- Y4BSeS2 in Imma, No. 74, Imma order with 62% unlike pairs: PBEsol bulk modulus 98 GPa
- Sc5Co4Ga in P4/mmm, No. 123, +1.6% uniaxial strain along [100]: SevenNet-l3i5 (machine-learned potential) volume 16 Å³ per atom
- PtN2O2 in R-3m, No. 166: DD-PBE0 onset of strong absorption (10 per μm) 4.069 eV, reflectance at 589 nm 14.10 %, refractive index at 589 nm 2.202, extinction coefficient at 589 nm 0.000, refractive index at 193 nm 1.997, extinction coefficient at 193 nm 1.719
- YGa3N4 in Pmm2, No. 25: HSE06+BSE refractive index at 589 nm with excitons 2.722
- Ti4PtNiAl6 in Imm2, No. 44: EAM (force field) shear modulus (Hill average) 32.13 GPa, Young's modulus (Hill average) 87.26 GPa, Poisson's ratio (Hill average) 0.358, longitudinal speed of sound in a polycrystal 5.302 km/s, transverse speed of sound in a polycrystal 2.493 km/s, elastic Debye temperature 329.8 K
- C12H6Se6 in C2/c, No. 15: rVV10 (remark: doubtful) hole mass (harmonic mean over directions) 2.754 m_e
- CaCu in P6_3/mmc, No. 194: HSEsol (remark: doubtful) density of states within about 0.2 eV of the Fermi level 0.416 states/eV per atom
- WSe2 in P-6m2, at 1.5 GPa: MS-PBEl hole mass (harmonic mean over directions) 0.917 m_e [experiment: WSe2 (single layer, P63/mmc): hole mass 0.54 m_e (monolayer, film, ARPES)]
- Np in P4/nmm, No. 129, +3.6% biaxial strain in the (001) plane: r2SCAN (remark: without LO-TO splitting) highest zone-center phonon frequency 122 cm⁻¹
- La2SnBr2 in P-3m1, No. 164: r2SCAN+D3(BJ) volume 35 Å³ per atom
- ZnScPdNi in F-43m, No. 216: HSE06 volume 15 Å³ per atom
- Ir, -1.5% biaxial strain in the (110) plane: MN12-SX density of states within about 0.2 eV of the Fermi level 0.614 states/eV per atom, mean Fermi velocity 10.85 10⁵ m/s
- Li2TiCl6 in P-31m, No. 162, on the lattice of Li2TiBr6: CAM-B3LYP calculated band gap 6.7 eV
- Pt4Al5Ge in Cmmm, No. 65: r2SCAN density of states within about 0.2 eV of the Fermi level 0.278 states/eV per atom
- Zr4FeCu3 in P4/mmm, No. 123: r2SCAN lattice constant a 3.250 Å, lattice constant c 12.98 Å, density 7.402 g/cm³, mean distance to the nearest neighbour 2.803 Å
- AuInSe2 in R-3m, No. 166: r2SCAN calculated smallest direct gap 0.542 eV